rhombohedral Lu1 O3 Y1 (space group R-3c, rhombohedral) by DFT-PBEsol => heat of formation -3.48 eV per atom
rhombohedral As1 Cd2 F1 (space group R-3m, rhombohedral), under an applied pressure of 10 GPa by DFT (r2SCAN) => calculated energy band gap 0.00 eV
PbGeSbAs (space group R3m) by rev-vdW-DF2 => heat of formation 0.11 eV per atom
trigonal K2 O9 W3 (space group P-3m1, trigonal) by DFT-PBE => calculated energy band gap 0.00 eV
trigonal Pt1 S3 Se1 Sn1 (space group P3m1, trigonal), -0.8% equibiaxial strain in (0001) by PBE+D3(BJ) => perpendicular strain ε⊥ along the (0001) normal 0.855 %
orthorhombic O5 Ti1 W1 (space group Pmm2, orthorhombic), in the HfWO5 lattice by DFT-PBE => calculated direct band gap 1.538 eV
InAlO3 (space group P63/mmc), at 1.5 GPa by HSE06@PBE => calculated direct band gap 4.397 eV
WMoS2Se2 (space group P-6m2), +1% biaxial strain in the (0001) plane by DFT (LDA) => calculated energy band gap 0.38 eV; vs experiment: WMoS2Se2 (alloy, P63/mmc): optical gap = 1.74 eV (nanostructure, UV-Vis absorbance)
monoclinic B4 Fe3 Mn1 (space group Pm, monoclinic), ε_biax = +2% in the (001) plane, all other strains zero by DFT-PBEsol => density of states within about 0.2 eV of the Fermi energy 0.635 states/eV per atom, spin polarization near EF -66.34 %, largest local spin magnetic moment μ_spin 1.639 Bohr magnetons, mean in-plane stress (negative in compression) 13.43 GPa
trigonal C1 Ge1 Pb1 Sn1 (space group P3m1, trigonal) by PET-OMat-S (machine-learned potential) => incompressibility 53 GPa
tetragonal Ge1 O6 Pb1 Ti2 (space group P4/mmm, tetragonal) by DFT-PBE => hole conductivity effective mass (directional harmonic mean) 0.408 mₑ
4H-zinc sulfide, +1% equibiaxial strain in (0001) by Stillinger-Weber (force field) => volume 19.9 A^3/atom; vs experiment: unstrained ZnS (4-layer polytype, P63mc): volume = 19.81 Å³/atom (diffraction)
rhombohedral nickel monoaluminide (NiAl) (space group R-3m, rhombohedral) by MACE-MPA-0 (machine-learned potential) => volume 12.5 A^3/atom; vs experiment: NiAl (Pm-3m): volume = 11.96 Å³/atom (diffraction)
RbCo2As2 (space group I4/mmm), on the lattice of CsCo2As2 by MS2 => density of states within about 0.2 eV of the Fermi energy 0.373 states/eV per atom
Sr2CP2Cl2 (space group C2/m), -3% biaxial strain in the (001) plane, other dimensions held by DFT (LDA) => me* 1.39 mₑ
WTi2ReS8 (space group P-6m2), -0.8% biaxial strain in the (0001) plane by PBE+D3(BJ) => unit cell dimension a 3.207 Å, c-axis lattice parameter 23.45 Å, crystallographic density Dx 5.741 g/cm^3, mean NN distance 2.401 Å, shortest Ti–neighbor distance in the first coordination shell 2.392 Å, distance from Ti to its farthest first-shell neighbor 2.411 Å
orthorhombic bismuth antimonate (BiSbO4) (space group Cmmm, orthorhombic), under an applied pressure of 12 GPa by SevenNet-l3i5+D3(BJ) (machine-learned potential) => lowest zone-center optical phonon frequency (negative if imaginary) -71.55 cm⁻¹
orthorhombic Al6 Ru3 Ti1 (space group Amm2, orthorhombic), -1% equibiaxial strain in (010) by DFT (r2SCAN) => unit cell dimension a 4.310 Å, unit-cell parameter b 4.380 Å, c-axis lattice parameter 14.72 Å, crystallographic density Dx 6.132 g/cm^3, mean NN distance 2.554 Å, shortest Ti–neighbor distance in the first coordination shell 2.638 Å
tetragonal ordered Cd0.5Zn0.5S (space group P-4m2, tetragonal) by CHGNet 0.3.0 (machine-learned potential) (remark: without LO-TO splitting) => highest phonon wavenumber at q = 0 (without LO–TO splitting) 264 cm⁻¹
KTaO3 (space group Pm-3m), -4.5% uniaxial strain along [111] by DFT-PBE (remark: without LO-TO splitting) => highest phonon wavenumber at q = 0 (without LO–TO splitting) 546 cm⁻¹; vs experiment: unstrained KTaO3 (cubic perovskite, Pm-3m): highest zone-centre phonon = 838 cm⁻¹ (232 K, infrared reflectance)
CoMgF4 (space group Cmmm) by DFT-PBE => largest local spin magnetic moment μ_spin 2.640 Bohr magnetons
orthorhombic Al4 Hg1 Mn2 Ni1 (space group Pmmm, orthorhombic), in the Mn2NiZnAl4 lattice by DFT (LDA) => magnetization M 0.51 Bohr magnetons per atom
monoclinic ordered AlSe0.875S0.125 (space group Cm, monoclinic) by r2SCAN+D4 (remark: doubtful: it includes the strain energy of another functional's geometry) => heat of formation -0.85 eV per atom
orthorhombic Mo1 N2 Nb1 (space group Pmm2, orthorhombic) by optB88-vdW => density of states within about 0.2 eV of the Fermi energy 0.428 states/eV per atom
monoclinic Co2 Ni1 Pt1 (space group C2/m, monoclinic), ε_biax = +3.6% in the (001) plane, all other strains zero by SCAN => density of states within about 0.2 eV of the Fermi energy 0.728 states/eV per atom, average vF 3.886 10⁵ m/s, spin polarization near EF -55.00 %, largest local spin magnetic moment μ_spin 2.078 Bohr magnetons
hexagonal B1 In1 N1 P1 (space group P-6m2, hexagonal) by PET-OMat-S (machine-learned potential) (remark: doubtful: it includes the strain energy of another functional's geometry) => heat of formation 1.91 eV per atom
MnP-type nickel monosilicide, -1% equibiaxial strain in (001) by GFN1-xTB (tight binding) (remark: doubtful: it relaxed to a cell whose proportions differ from the given one's by over 8%) => energy relative to the unstrained structure 1.323 meV/atom, mean in-plane stress (negative in compression) -1.437 GPa
Mn2CuZn (space group P4/mmm), on the lattice of Mn2AuZn by DFT-PBEsol => density of states within about 0.4 eV of the Fermi energy 0.687 states/eV per atom, largest local spin magnetic moment μ_spin 3.522 Bohr magnetons
tetragonal ordered Cs0.5Rb1.5VF6 (space group P-4m2, tetragonal) by DFT (r2SCAN) => magnetization M 0.11 Bohr magnetons per atom
rhombohedral iron(III) sulfide (Fe2S3) (space group R-3c, rhombohedral), under uniaxial strain of -1.5% in the [0001] direction by DFT (r2SCAN) => volume 13.7 A^3/atom
beta-GaSe (space group P63/mmc) by GW (G0W0 from PBE) => calculated direct band gap 1.979 eV; vs experiment: smallest direct gap = 1.97 eV (powder, diffuse reflectance)
tetragonal Al1 Ir1 Ru1 Ti1 (space group P4mm, tetragonal), under uniaxial strain of -1.5% in the [001] direction by DFT-PBE => lowest zone-center optical phonon frequency (negative if imaginary) 140.5 cm⁻¹